Simulation summary

According to PET-MAD, harmonic, on a structure that the potential relaxed and DFT didn't, delafossite CuInO2 in R-3m, no. 166 (remark: without LO-TO splitting) has a maximum zone-center phonon frequency (no LO-TO splitting) of 659 cm^-1. In the lab, it shows a highest zone-centre phonon of 678 cm⁻¹ (3-layer polytype, powder, Raman).

At the PET-MAD, harmonic, on a structure that the potential relaxed and DFT didn't level, tetragonal BaMoO4 (remark: without LO-TO splitting) shows a maximum zone-center phonon frequency (no LO-TO splitting) of 875 cm^-1. When it is measured, the highest zone-centre phonon is 892 cm⁻¹ (spontaneous Raman).